Simulation summary

## LiNi2Sn in Fm-3m
r²SCAN results
density of electronic states g(E) within roughly 0.2 eV on either side of the Fermi level: 0.601 states/eV per atom
mean Fermi speed: 5.415 10⁵ m/s
VRH shear modulus G: 28.64 GPa
polycrystalline Young's modulus (Hill): 79.78 GPa
second-order elastic constant C11: 128.8 GPa
second-order elastic constant C12: 122.1 GPa

## Ta3Sb in Pm-3n
PBEsol results
density of electronic states g(E) within roughly 0.2 eV on either side of the Fermi level: 0.345 states/eV per atom

## body-centered cubic metallic lithium, under 1 GPa
PBE results
density of electronic states g(E) within roughly 0.2 eV on either side of the Fermi level: 0.472 states/eV per atom
mean Fermi speed: 8.345 10⁵ m/s
VRH shear modulus G: 4.49 GPa
polycrystalline Young's modulus (Hill): 12.39 GPa
second-order elastic constant C11: 18.21 GPa
second-order elastic constant C12: 16.76 GPa
experimental value: Li (Im-3m) at ambient pressure: C12 11.4 GPa (single crystal, 298 K, adiabatic); Li (bcc, Im-3m) at ambient pressure: Young's modulus 11.47 GPa (83 K), C11 13.5 GPa (298 K); Li (β (bcc, A2), Im-3m) at ambient pressure: shear modulus 4.2 GPa

## Al in Fm-3m, +1.6% biaxial strain in the (111) plane
AM05 results
density of electronic states g(E) within roughly 0.2 eV on either side of the Fermi level: 0.394 states/eV per atom
mean Fermi speed: 14.75 10⁵ m/s
unscreened plasma energy averaged over polarisation directions: 12.43 eV
in-plane Drude plasma frequency: 12.57 eV
ω_p ∥ c: 12.13 eV
direction-averaged ρλ: 5.046 10⁻¹⁶ Ω m²
experimental value: unstrained Al (Fm-3m): plasma energy 15.3 eV (Drude fit to optical data), plasma energy 15.2 eV (from fit of measured dielectric function to free-electron model, optical), plasma energy 14.98 eV, product of resistivity and mean free path 7.6 10⁻¹⁶ Ω m² (single crystal, by Fuchs' model, residual resistivity against thickness)

## D022 vanadium trialuminide
r²SCAN results
density of electronic states g(E) within roughly 0.2 eV on either side of the Fermi level: 0.157 states/eV per atom
mean Fermi speed: 2.245 10⁵ m/s

## LaIn3 in Pm-3m
LDA results
density of electronic states g(E) within roughly 0.2 eV on either side of the Fermi level: 0.501 states/eV per atom

## ZrIrSi3 in I4mm, fixed LaIrSi3 cell
PBEsol results
density of electronic states g(E) within roughly 0.2 eV on either side of the Fermi level: 0.466 states/eV per atom

## AuInSb in P4/nmm
r²SCAN results
remark: doubtful
density of electronic states g(E) within roughly 0.2 eV on either side of the Fermi level: 0.332 states/eV per atom

## diamond-cubic germanium in Fd-3m
PBE results
remark: doubtful
density of electronic states g(E) within roughly 0.2 eV on either side of the Fermi level: 0.014 states/eV per atom

## A15 V3Pt in Pm-3n
LDA (VWN) results
density of electronic states g(E) within roughly 0.2 eV on either side of the Fermi level: 1.473 states/eV per atom

## ScAu2 in I4/mmm
r²SCAN results
density of electronic states g(E) within roughly 0.2 eV on either side of the Fermi level: 0.325 states/eV per atom
mean Fermi speed: 6.196 10⁵ m/s

## hexagonal nickel antimonide, under 20 GPa
PBE results
density of electronic states g(E) within roughly 0.2 eV on either side of the Fermi level: 0.384 states/eV per atom
mean Fermi speed: 7.331 10⁵ m/s

## vanadium in Im-3m
PBE results
density of electronic states g(E) within roughly 0.2 eV on either side of the Fermi level: 1.785 states/eV per atom
mean Fermi speed: 3.927 10⁵ m/s
VRH shear modulus G: 33.16 GPa
polycrystalline Young's modulus (Hill): 93.75 GPa
second-order elastic constant C11: 269.5 GPa
second-order elastic constant C12: 136.9 GPa
experimental value: shear modulus 47.1 GPa, Young's modulus 127.6 GPa (A2), C11 230.98 GPa (bcc, single crystal, 300 K), C12 119 GPa (single crystal, 300 K)

## MnP-type palladium monosilicide in Pnma
PBEsol results
density of electronic states g(E) within roughly 0.2 eV on either side of the Fermi level: 0.238 states/eV per atom
VRH shear modulus G: 67.08 GPa
polycrystalline Young's modulus (Hill): 178.1 GPa
Poisson's ratio (Hill): 0.327
longitudinal acoustic velocity (polycrystalline average): 5.832 km/s
aggregate shear-wave velocity V_S: 2.955 km/s

## TiTaNb2C4 in P4/mmm
PBE results
density of electronic states g(E) within roughly 0.2 eV on either side of the Fermi level: 0.319 states/eV per atom

## W3Ru in Pm-3m
WC results
density of electronic states g(E) within roughly 0.2 eV on either side of the Fermi level: 0.956 states/eV per atom
mean Fermi speed: 5.936 10⁵ m/s

## VTiNbN3 in I4mm
PBEsol results
density of electronic states g(E) within roughly 0.2 eV on either side of the Fermi level: 0.618 states/eV per atom
unscreened plasma energy averaged over polarisation directions: 7.330 eV
in-plane Drude plasma frequency: 8.066 eV
ω_p ∥ c: 5.573 eV
direction-averaged ρλ: 5.442 10⁻¹⁶ Ω m²
ρλ perpendicular to the c-axis: 4.468 10⁻¹⁶ Ω m²

## rhombohedral antimony in R-3m, ε_biax = -1% in the (10-10) plane
PBEsol results
remark: doubtful
density of electronic states g(E) within roughly 0.2 eV on either side of the Fermi level: 0.091 states/eV per atom
unscreened plasma energy averaged over polarisation directions: 2.619 eV
direction-averaged ρλ: 73.77 10⁻¹⁶ Ω m²

## WMoRhAl5 in P4/mmm
PBEsol results
density of electronic states g(E) within roughly 0.2 eV on either side of the Fermi level: 0.718 states/eV per atom
VRH shear modulus G: 67.98 GPa
polycrystalline Young's modulus (Hill): 179.6 GPa
second-order elastic constant C11: 226.7 GPa
second-order elastic constant C12: 159.4 GPa
second-order elastic constant C13: 121.9 GPa

## Pt2Ga3 in P-3m1, fixed Pt2Cu3 cell
WC results
density of electronic states g(E) within roughly 0.2 eV on either side of the Fermi level: 0.215 states/eV per atom

## RuCuAl2 in P4/mmm
PBEsol results
density of electronic states g(E) within roughly 0.2 eV on either side of the Fermi level: 0.298 states/eV per atom
mean Fermi speed: 6.605 10⁵ m/s
VRH shear modulus G: 91.22 GPa
polycrystalline Young's modulus (Hill): 232.4 GPa
second-order elastic constant C11: 267.3 GPa
second-order elastic constant C12: 127.4 GPa

## AlB2-type TaB2 in P6/mmm, -3% biaxial strain in the (11-20) plane, other dimensions held
PBEsol results
density of electronic states g(E) within roughly 0.2 eV on either side of the Fermi level: 0.291 states/eV per atom
mean Fermi speed: 9.493 10⁵ m/s
unscreened plasma energy averaged over polarisation directions: 9.517 eV
direction-averaged ρλ: 5.692 10⁻¹⁶ Ω m²
strain energy E_s: 42.20 meV atom⁻¹
direction-averaged in-plane stress σ_ip (positive for tension): -26.85 GPa

## HfZr2C2N in P3m1
PBE results
density of electronic states g(E) within roughly 0.2 eV on either side of the Fermi level: 0.170 states/eV per atom

## hcp lutetium, uniaxial [0001] strain of -2%
PBEsol results
density of electronic states g(E) within roughly 0.2 eV on either side of the Fermi level: 1.495 states/eV per atom
mean Fermi speed: 3.564 10⁵ m/s
unscreened plasma energy averaged over polarisation directions: 4.553 eV
in-plane Drude plasma frequency: 3.835 eV
ω_p ∥ c: 5.724 eV
direction-averaged ρλ: 9.273 10⁻¹⁶ Ω m²

## TaVC2 in P-6m2, fixed TaNbC2 cell
PBEsol results
remark: doubtful
density of electronic states g(E) within roughly 0.2 eV on either side of the Fermi level: 0.835 states/eV per atom

## hcp magnesium metal in P6_3/mmc, ε_biax = +1.5% in the (0001) plane
r²SCAN results
density of electronic states g(E) within roughly 0.2 eV on either side of the Fermi level: 0.393 states/eV per atom
mean Fermi speed: 9.297 10⁵ m/s
unscreened plasma energy averaged over polarisation directions: 7.361 eV
in-plane Drude plasma frequency: 7.285 eV
ω_p ∥ c: 7.511 eV
direction-averaged ρλ: 10.62 10⁻¹⁶ Ω m²

## L12 scandium trialuminide, under 20 GPa
PBE results
density of electronic states g(E) within roughly 0.2 eV on either side of the Fermi level: 0.264 states/eV per atom
mean Fermi speed: 8.538 10⁵ m/s

## barium metal-I
LDA results
density of electronic states g(E) within roughly 0.2 eV on either side of the Fermi level: 1.276 states/eV per atom
mean Fermi speed: 4.014 10⁵ m/s
VRH shear modulus G: 6.78 GPa
polycrystalline Young's modulus (Hill): 16.69 GPa
second-order elastic constant C11: 14.02 GPa
second-order elastic constant C12: 8.51 GPa
experimental value: shear modulus 4.9 GPa (bcc), Young's modulus 12.65 GPa (bcc), C11 12.6 GPa (single crystal), C12 8 GPa (single crystal)

## W3Nb2 in R-3m, fixed W3Mo2 cell
optB86b-vdW results
density of electronic states g(E) within roughly 0.2 eV on either side of the Fermi level: 0.453 states/eV per atom

## CaGaSnH in P3m1, fixed CaGaGeH cell
TPSS results
density of electronic states g(E) within roughly 0.2 eV on either side of the Fermi level: 0.023 states/eV per atom

## yttrium hexaboride in Pm-3m, under 7.5 GPa
LDA results
density of electronic states g(E) within roughly 0.2 eV on either side of the Fermi level: 0.117 states/eV per atom

## B2 YZn, +2% (001) biaxial strain, out-of-plane dimension fixed
r²SCAN results
density of electronic states g(E) within roughly 0.2 eV on either side of the Fermi level: 0.886 states/eV per atom
mean Fermi speed: 3.938 10⁵ m/s
unscreened plasma energy averaged over polarisation directions: 4.529 eV
in-plane Drude plasma frequency: 4.556 eV
ω_p ∥ c: 4.475 eV
direction-averaged ρλ: 11.39 10⁻¹⁶ Ω m²